Simulation summary

## CdSe2Zn in P3m1
r²SCAN results
c33: 108.7 GPa
c44: 17.23 GPa
polycrystalline Poisson's ratio ν (Hill average): 0.340
longitudinal wave velocity of the polycrystalline aggregate: 3.921 km s⁻¹
v_t (polycrystal): 1.933 km s⁻¹
θ_D from elastic constants: 219.2 K

## Cs2Pb2Br3I3 in Cmmm
PBE0@PBE results
calculated min. direct gap: 2.481 eV
experiment: Cs2Pb2Br3I3 (alloy, Pnma): band gap 2.17 eV (film, 295 K, optical absorption)